Simulation summary

Task: estimate the GW (G0W0@PBE) result for tetragonal ordered Hf0.5Ti0.5O2 [I-4m2] (at 10 GPa).
Answer: computed smallest direct gap 4.409 eV

Task: estimate the LDA result for MoWS4 [P-6m2].
Answer: computed smallest direct gap 1.611 eV
In the lab, MoWS4 (alloy, P63/mmc) shows a smallest direct gap of 1.92 eV (80 K, reflectance).